First-principles data

[r2SCAN] Co4NiSi10 [R-3m]: a-axis lattice constant = 3.761 angstrom, c lattice constant = 46.10 angstrom, volumetric mass density = 5.074 g/cm3, mean NN distance = 2.286 angstrom, shortest center-to-vertex distance in the Ni coordination polyhedron = 2.316 angstrom, maximum distance from Ni to its first-shell neighbors = 2.358 angstrom
[PBE] TaRu [P4/mmm], biaxial ε_∥ = -1%, (001) plane: a-axis lattice constant = 3.029 angstrom, c lattice constant = 3.464 angstrom, volumetric mass density = 14.74 g/cm3, mean NN distance = 2.754 angstrom, shortest center-to-vertex distance in the Ta coordination polyhedron = 2.754 angstrom, maximum distance from Ta to its first-shell neighbors = 3.464 angstrom [experimental value: unstrained TaRu (L1_0, P4/mmm): density 14.83 g/cm³; unstrained TaRu (P4/mmm): a = 3.053, c = 3.389 Å (diffraction)]
[PBEsol] In2GaP2As [P3m1]: a-axis lattice constant = 4.101 angstrom, c lattice constant = 10.11 angstrom, volumetric mass density = 4.922 g/cm3, mean NN distance = 2.491 angstrom, shortest center-to-vertex distance in the As coordination polyhedron = 2.445 angstrom, maximum distance from As to its first-shell neighbors = 2.571 angstrom
[PBE] Ti6BSi2 [P-62m], biaxial ε_∥ = +3%, (0001) plane: a-axis lattice constant = 6.992 angstrom, c lattice constant = 3.236 angstrom, volumetric mass density = 4.294 g/cm3, mean NN distance = 2.523 angstrom, shortest center-to-vertex distance in the B coordination polyhedron = 2.325 angstrom, maximum distance from B to its first-shell neighbors = 2.325 angstrom [experimental value: unstrained Ti6BSi2 (P-62m): a = 6.801, c = 3.338 Å (diffraction)]
[r2SCAN] Ta2NbV3N6 [P-6], biaxial ε_∥ = +2%, (0001) plane: a-axis lattice constant = 5.170 angstrom, c lattice constant = 5.614 angstrom, volumetric mass density = 8.840 g/cm3, mean NN distance = 2.008 angstrom, shortest center-to-vertex distance in the Ta coordination polyhedron = 2.148 angstrom, maximum distance from Ta to its first-shell neighbors = 2.150 angstrom
[PBE] PtNiGeSi [Pm]: a-axis lattice constant = 5.477 angstrom, b = 3.554 angstrom, c lattice constant = 5.998 angstrom, volumetric mass density = 10.08 g/cm3, mean NN distance = 2.385 angstrom, angle β between the conventional lattice vectors a and c = 90.25 deg
[PBE] grattarolaite (Fe3PO7), biaxial ε_∥ = -1.2%, (0001) plane (remark: not the ground state): a-axis lattice constant = 8.087 angstrom, c lattice constant = 7.090 angstrom, volumetric mass density = 3.852 g/cm3, mean NN distance = 1.761 angstrom, shortest center-to-vertex distance in the P coordination polyhedron = 1.548 angstrom, maximum distance from P to its first-shell neighbors = 1.589 angstrom [experimental value: unstrained Fe3PO7 (R3m): density 4.06 g/cm³ (single crystal, 298 K, X-ray diffraction); unstrained Fe3PO7 (rhombohedral, hexagonal setting, R3m): a = 8.006, c = 6.863 Å (300 K, powder X-ray diffraction)]
[PBE] ordered Ba0.5Sr0.5ZrO3 [P4/mmm]: a-axis lattice constant = 4.205 angstrom, c lattice constant = 8.410 angstrom, volumetric mass density = 5.621 g/cm3, mean NN distance = 2.267 angstrom, shortest center-to-vertex distance in the Ba coordination polyhedron = 2.974 angstrom, maximum distance from Ba to its first-shell neighbors = 3.015 angstrom
[PBEsol] KNaI2 [R-3m], -1.5% biaxial strain in the (0001) plane: a-axis lattice constant = 4.643 angstrom, c lattice constant = 23.75 angstrom, volumetric mass density = 3.549 g/cm3, mean NN distance = 3.279 angstrom, shortest center-to-vertex distance in the Na coordination polyhedron = 3.222 angstrom, maximum distance from Na to its first-shell neighbors = 3.222 angstrom
[r2SCAN] LaRhGe3 [I4mm], biaxial ε_∥ = +1.5%, (110) plane: a-axis lattice constant = 4.444 angstrom, c lattice constant = 10.23 angstrom, volumetric mass density = 7.560 g/cm3, mean NN distance = 2.593 angstrom, shortest center-to-vertex distance in the La coordination polyhedron = 3.195 angstrom, maximum distance from La to its first-shell neighbors = 3.588 angstrom [experimental value: unstrained LaRhGe3 (I4mm): a = 4.423 Å (single crystal, 300 K, single-crystal X-ray diffraction)]
[PBEsol] matlockite-type BaFBr [P4/nmm]: a-axis lattice constant = 4.455 angstrom, c lattice constant = 7.381 angstrom, volumetric mass density = 5.355 g/cm3, mean NN distance = 2.882 angstrom, shortest center-to-vertex distance in the F coordination polyhedron = 2.641 angstrom, maximum distance from F to its first-shell neighbors = 2.641 angstrom [experimental value: a = 4.503, c = 7.435 Å (PbFCl type), density 4.96 g/cm³ (tetragonal)]
[r²SCAN+D3(BJ)] In4Ga4SSe7 [P3m1]: a-axis lattice constant = 3.860 angstrom, c lattice constant = 32.99 angstrom, volumetric mass density = 5.160 g/cm3, mean NN distance = 2.530 angstrom
[PBE+D3(BJ)] TaVO5 [P21/m], +3.6% biaxial strain in the (001) plane: a-axis lattice constant = 6.709 angstrom, b = 3.889 angstrom, c lattice constant = 6.788 angstrom, volumetric mass density = 5.849 g/cm3, mean NN distance = 1.807 angstrom, shortest center-to-vertex distance in the O coordination polyhedron = 1.586 angstrom
[rev-vdW-DF2] Pb2InVO6 [Pmm2], +1% biaxial strain in the (001) plane: a-axis lattice constant = 3.823 angstrom, b = 7.688 angstrom, c lattice constant = 5.021 angstrom, volumetric mass density = 7.608 g/cm3, mean NN distance = 1.983 angstrom, shortest center-to-vertex distance in the O coordination polyhedron = 1.655 angstrom
[PBEsol] Nb2CN [P3m1], +2.4% strain applied along the [1-100] axis: a-axis lattice constant = 3.311 angstrom, c lattice constant = 5.745 angstrom, volumetric mass density = 6.574 g/cm3, mean NN distance = 2.017 angstrom, shortest center-to-vertex distance in the N coordination polyhedron = 2.015 angstrom, maximum distance from N to its first-shell neighbors = 2.093 angstrom
[PBE] ordered In0.5Ga0.5Bi [P4/mmm], biaxial ε_∥ = +3%, (001) plane: a-axis lattice constant = 4.154 angstrom, c lattice constant = 6.721 angstrom, volumetric mass density = 8.626 g/cm3, mean NN distance = 3.317 angstrom, shortest center-to-vertex distance in the Bi coordination polyhedron = 3.274 angstrom, maximum distance from Bi to its first-shell neighbors = 4.154 angstrom
[r²SCAN+D3(BJ)] SrPbBr4 [P4/nmm]: a-axis lattice constant = 5.699 angstrom, c lattice constant = 11.80 angstrom, volumetric mass density = 5.326 g/cm3, mean NN distance = 2.989 angstrom
[r2SCAN] YNbCoPd [Amm2], at 6 GPa: a-axis lattice constant = 4.033 angstrom, b = 3.213 angstrom, c lattice constant = 10.58 angstrom, volumetric mass density = 8.410 g/cm3, mean NN distance = 2.637 angstrom, ⟨d⟩ from the Pd site to its 11 NNs = 2.843 angstrom
[PBE+D3(BJ)] PbMg2I6 [R3m], -2.4% strain applied along the [0001] axis: a-axis lattice constant = 4.245 angstrom, c lattice constant = 61.28 angstrom, volumetric mass density = 5.298 g/cm3, mean NN distance = 3.024 angstrom, shortest center-to-vertex distance in the I coordination polyhedron = 2.939 angstrom, maximum distance from I to its first-shell neighbors = 3.195 angstrom
[PBE] GaAl2N3 [Immm], biaxial ε_∥ = +2%, (001) plane: a-axis lattice constant = 2.986 angstrom, b = 4.222 angstrom, c lattice constant = 8.738 angstrom, volumetric mass density = 4.995 g/cm3, mean NN distance = 2.064 angstrom, shortest center-to-vertex distance in the Ga coordination polyhedron = 2.111 angstrom
[PBEsol] rhombohedral barium titanate [R3m]: a-axis lattice constant = 5.658 angstrom, c lattice constant = 6.956 angstrom, volumetric mass density = 6.025 g/cm3, mean NN distance = 2.061 angstrom, shortest center-to-vertex distance in the O coordination polyhedron = 1.883 angstrom, maximum distance from O to its first-shell neighbors = 1.883 angstrom [experimental value: a = 5.657, c = 6.957 Å (diffraction); BaTiO3 (tetragonal, P4mm): density 6.08 g/cm³ (293 K)]
[PBE+D3(BJ)] GaAl2BN4 [P-6m2], under 4 GPa: a-axis lattice constant = 3.039 angstrom, c lattice constant = 10.92 angstrom, volumetric mass density = 3.620 g/cm3, mean NN distance = 1.755 angstrom, shortest center-to-vertex distance in the Al coordination polyhedron = 1.755 angstrom, maximum distance from Al to its first-shell neighbors = 1.755 angstrom
[PBE] TbCrSi3 [Cmmm]: a-axis lattice constant = 3.900 angstrom, b = 22.44 angstrom, c lattice constant = 3.985 angstrom
[PBE] MnPtNi6 [P4/mmm], under 10 GPa: a-axis lattice constant = 3.555 angstrom, c lattice constant = 7.118 angstrom, volumetric mass density = 11.12 g/cm3, mean NN distance = 2.485 angstrom, shortest center-to-vertex distance in the Mn coordination polyhedron = 2.476 angstrom, maximum distance from Mn to its first-shell neighbors = 2.514 angstrom